We ran PET-OMAD-S (machine-learned potential) on CaPd₂P₂ (I4/mmm, tetragonal) (remark: without LO-TO splitting) and found that its highest phonon wavenumber at q = 0 (without LO–TO splitting) is 451 1/cm.
We ran r2SCAN on rock salt tantalum carbide (+0.8% (001) biaxial strain) (remark: without LO-TO splitting) and found that its highest phonon wavenumber at q = 0 (without LO–TO splitting) is 554 1/cm.
When LiGa₂Sn (Fm-3m, cubic) is calculated with rev-vdW-DF2 (remark: without LO-TO splitting), the highest phonon wavenumber at q = 0 (without LO–TO splitting) is 208 1/cm.
When MgSb₂ (I4/mcm, tetragonal) is calculated with MACE-MPA-0 (machine-learned potential) (remark: without LO-TO splitting), the highest phonon wavenumber at q = 0 (without LO–TO splitting) is 231 1/cm.
When Li₈PtO₆ (R-3, rhombohedral) is calculated with PBEsol (remark: without LO-TO splitting), the highest phonon wavenumber at q = 0 (without LO–TO splitting) is 659 1/cm.
When ordered Ge₀.₅Si₀.₅C (P-4m2, tetragonal) is calculated with PBE (remark: without LO-TO splitting), the highest phonon wavenumber at q = 0 (without LO–TO splitting) is 761 1/cm.
When hcp lutetium (under uniaxial strain of +2% in the [0001] direction, other dimensions fixed) is calculated with PET-OMAD-S (machine-learned potential) (remark: without LO-TO splitting), the highest phonon wavenumber at q = 0 (without LO–TO splitting) is 104 1/cm.
We ran PBEsol on cesium silver antimony chloride double perovskite (Fm-3m, cubic) (under 6 GPa) (remark: without LO-TO splitting) and found that its highest phonon wavenumber at q = 0 (without LO–TO splitting) is 338 1/cm. Experiment gives Cs2AgSbCl6 (Fm-3m) at ambient pressure a highest zone-centre phonon of 288 cm⁻¹ (powder, Raman).
When Cs2TeI6 (Fm-3m) (at 2 GPa) is calculated with PBEsol (remark: without LO-TO splitting), the highest phonon wavenumber at q = 0 (without LO–TO splitting) is 175 1/cm.
When wurtzite AlSb (P63mc) is calculated with PBEsol (remark: without LO-TO splitting), the highest phonon wavenumber at q = 0 (without LO–TO splitting) is 319 1/cm. When AlSb (F-43m) is measured, the highest zone-centre phonon is 319 cm⁻¹ (infrared reststrahlen reflectivity).
When rock salt scandium monoselenide (Fm-3m, cubic) is calculated with PBEsol (remark: without LO-TO splitting), the highest phonon wavenumber at q = 0 (without LO–TO splitting) is 246 1/cm.
We ran SevenNet-l3i5 (machine-learned potential) on dibarium nitride (R-3m, rhombohedral) (remark: without LO-TO splitting) and found that its highest phonon wavenumber at q = 0 (without LO–TO splitting) is 203 1/cm.
When α-quartz BeF2 (P3121) is calculated with PBEsol (remark: without LO-TO splitting), the highest phonon wavenumber at q = 0 (without LO–TO splitting) is 867 1/cm.
We ran PBEsol on minrecordite (CaZnC₂O₆) (remark: without LO-TO splitting) and found that its highest phonon wavenumber at q = 0 (without LO–TO splitting) is 1414 1/cm.
When TiMoN (I4₁md, tetragonal) is calculated with r2SCAN (remark: without LO-TO splitting), the highest phonon wavenumber at q = 0 (without LO–TO splitting) is 615 1/cm.
We ran PBEsol on rock salt rubidium fluoride (Fm-3m, cubic) (under 2 GPa) (remark: without LO-TO splitting) and found that its highest phonon wavenumber at q = 0 (without LO–TO splitting) is 172 1/cm. Measurements on RbF (Fm-3m) at ambient pressure find a highest zone-centre phonon of 156 cm⁻¹ (far-infrared reflection).
We ran PBEsol on ZrPtGe (F-43m) (-3% uniaxial strain along [110], other dimensions held) (remark: without LO-TO splitting) and found that its highest phonon wavenumber at q = 0 (without LO–TO splitting) is 229 1/cm.
When ordered Ga₀.₅Al₀.₅As (P3m1, trigonal) (under 8 GPa) is calculated with PBEsol (remark: without LO-TO splitting), the highest phonon wavenumber at q = 0 (without LO–TO splitting) is 396 1/cm.
When rock-salt TiC (Fm-3m) (at 3 GPa) is calculated with GFN1-xTB (tight binding) (remark: without LO-TO splitting), the highest phonon wavenumber at q = 0 (without LO–TO splitting) is 392 1/cm.
When chalcopyrite zinc germanium arsenide is calculated with PET-OMAD-S (machine-learned potential) (remark: without LO-TO splitting), the highest phonon wavenumber at q = 0 (without LO–TO splitting) is 266 1/cm. Experiment gives ZnGeAs2 (I-42d) a highest zone-centre phonon of 276 cm⁻¹ (room-temperature micro-Raman).
When CaCd₂Sb₂ (P-3m1, trigonal) is calculated with PET-OMAD-S (machine-learned potential) (remark: without LO-TO splitting), the highest phonon wavenumber at q = 0 (without LO–TO splitting) is 166 1/cm.
We ran PET-OMAD-S (machine-learned potential) on ZrMoNb₂N₄ (P-6m2, hexagonal) (remark: without LO-TO splitting) and found that its highest phonon wavenumber at q = 0 (without LO–TO splitting) is 646 1/cm.
When CaF2-type cobalt disilicide ([001] axis strained uniaxially by +1.5%) is calculated with PET-MAD-S 1.6 (machine-learned potential) (remark: without LO-TO splitting), the highest phonon wavenumber at q = 0 (without LO–TO splitting) is 315 1/cm.
When InBNAs (R3m, rhombohedral) (lattice fixed to that of InBNP) is calculated with PET-OMAD-S (machine-learned potential) (remark: without LO-TO splitting), the highest phonon wavenumber at q = 0 (without LO–TO splitting) is 1009 1/cm.
When InAl₂PAs₂ (P3m1, trigonal) is calculated with PBEsol (remark: without LO-TO splitting), the highest phonon wavenumber at q = 0 (without LO–TO splitting) is 413 1/cm.
We ran PBEsol on MoSiC₂ (P-4m2, tetragonal) (remark: without LO-TO splitting) and found that its highest phonon wavenumber at q = 0 (without LO–TO splitting) is 721 1/cm.
We ran SevenNet-0 (machine-learned potential) on HfZrCN (P4/mmm, tetragonal) (remark: without LO-TO splitting) and found that its highest phonon wavenumber at q = 0 (without LO–TO splitting) is 507 1/cm.
We ran MACE-MPA-0 (machine-learned potential) on TiTaB2 (P4/mmm) (remark: without LO-TO splitting) and found that its highest phonon wavenumber at q = 0 (without LO–TO splitting) is 566 1/cm.
We ran SevenNet-0 (machine-learned potential) on NbMoCN (P3m1, trigonal) (remark: without LO-TO splitting) and found that its highest phonon wavenumber at q = 0 (without LO–TO splitting) is 683 1/cm.
When perovskite-type LuRh₃B is calculated with PET-OMAD-S (machine-learned potential) (remark: without LO-TO splitting), the highest phonon wavenumber at q = 0 (without LO–TO splitting) is 518 1/cm.
When TiNbSiGe (Cmm2, orthorhombic) is calculated with PET-OMAD-S (machine-learned potential) (remark: without LO-TO splitting), the highest phonon wavenumber at q = 0 (without LO–TO splitting) is 388 1/cm.
We ran SevenNet-l3i5+D3(BJ) (machine-learned potential) on Rb2PtSi2 (P-3m1) (remark: without LO-TO splitting) and found that its highest phonon wavenumber at q = 0 (without LO–TO splitting) is 631 1/cm.